Task: estimate the vdW-DF2 result for BaKB5O9 (P2_1/c, monoclinic).
Answer: volume 12.9 Å^3/atom
When it is measured, the volume is 12.29 Å³/atom (296 K, diffraction).

Q: What does SCAN give for Sn2SrSe4 (Fdd2, orthorhombic) (remark: it relaxed far from the starting structure)?
A: The volume is 30.7 Å^3/atom.
Experimentally, it has a volume of 28.99 Å³/atom (293 K, diffraction).

Q: What does PBEsol, at 300 K with vibrations, on the crystal relaxed again in that give for CeAl2 (Fd-3m)?
A: The volume is 20.5 Å^3/atom.
Experiment gives it a volume of 21.74 Å³/atom (diffraction).

Task: estimate the DFT-PBE result for W2BiEuO9 (Pnma, orthorhombic).
Answer: volume 14.6 Å^3/atom
In the lab, it shows a volume of 13.99 Å³/atom (293 K, diffraction).

Q: What does PBE0 give for wurtzite ZnO (P63mc)?
A: The volume is 11.9 Å^3/atom.
Experimentally, it has a volume of 11.90 Å³/atom (298 K, diffraction).

Q: What does r²SCAN+D3 give for rock-salt titanium nitride?
A: The volume is 9.4 Å^3/atom.
Measurements on it find a volume of 9.51 Å³/atom (diffraction).

Task: estimate the LAK result for Hg3AsS4Br (P6_3mc, hexagonal).
Answer: volume 27.4 Å^3/atom

Q: What does MS2 give for alpha-quartz-type GaAsO4 (P3121)?
A: The volume is 13.8 Å^3/atom.
In the lab, it shows a volume of 13.63 Å³/atom (293 K, diffraction).

Q: What does revTPSS give for ZB indium arsenide?
A: The volume is 28.5 Å^3/atom.
In experiments on it, the volume is 27.79 Å³/atom (diffraction).

Q: What does optB86b-vdW give for CeNaP2Se6 (P2_1/c, monoclinic)?
A: The volume is 25.2 Å^3/atom.
In experiments on it, the volume is 25.52 Å³/atom (293 K, diffraction).

Q: What does optB86b-vdW give for M'-type yttrium tantalate?
A: The volume is 12.3 Å^3/atom.
When it is measured, the volume is 12.22 Å³/atom (diffraction).

Task: estimate the BEEF-vdW result for Heusler GaMnRu2.
Answer: volume 13.6 Å^3/atom

Task: estimate the PBE0 result for Cu2PbO2 (C2/c, monoclinic).
Answer: volume 15.5 Å^3/atom
As measured, Cu2PbO2 (C2/c) has a volume of 15.08 Å³/atom (diffraction).

Task: estimate the optB86b-vdW result for Ga3Rh (P4_2/mnm, tetragonal).
Answer: volume 17.6 Å^3/atom
In the lab, Ga3Rh (Cmc21) shows a volume of 15.56 Å³/atom (diffraction).

Task: estimate the MS2 result for CdLi2GeS4 (Pmn2_1, orthorhombic).
Answer: volume 21.1 Å^3/atom
Measurements on it find a volume of 21.10 Å³/atom (296 K, diffraction).

Task: estimate the BEEF-vdW result for beta-SrCN2 (R-3m).
Answer: volume 17.8 Å^3/atom
As measured, SrCN2 (R-3m) has a volume of 17.12 Å³/atom (293 K, diffraction).

Task: estimate the DFT-PBEsol result for KAsSe2 (Cc, monoclinic).
Answer: volume 30.6 Å^3/atom
In the lab, KAsSe2 (P1) shows a volume of 30.79 Å³/atom (diffraction).

Q: What does revPBE give for Cs2HgSn3S8 (P212121) (remark: it relaxed far from the starting structure)?
A: The volume is 39.2 Å^3/atom.
Experimentally, it has a volume of 30.25 Å³/atom (293 K, diffraction).

Q: What does RPBE give for mixed-valence perovskite AuCsBr3?
A: The volume is 44.5 Å^3/atom.

Task: estimate the BLYP result for AuCdCsS2 (Cmme, orthorhombic).
Answer: volume 33.4 Å^3/atom
As measured, AuCdCsS2 (Cmme) has a volume of 27.93 Å³/atom (diffraction).

Task: estimate the DFT-r2SCAN result for Sr2AlNbO6 (strontium aluminum niobate) (Fm-3m, cubic).
Answer: volume 11.8 Å^3/atom

Q: What does DFT-r2SCAN give for BiMn2O5 (Pbam)?
A: The volume is 11.6 Å^3/atom.
Experimentally, BiMn2O5 (Pbam) has a volume of 11.59 Å³/atom (diffraction).

Q: What does DFT-PBE give for rock-salt strontium selenide?
A: The volume is 31.2 Å^3/atom.
Measurements on it find a volume of 30.23 Å³/atom (diffraction).

Task: estimate the SCAN result for AsI3 (R-3) (remark: it relaxed far from the starting structure).
Answer: volume 38.7 Å^3/atom
When it is measured, the volume is 40.19 Å³/atom (diffraction).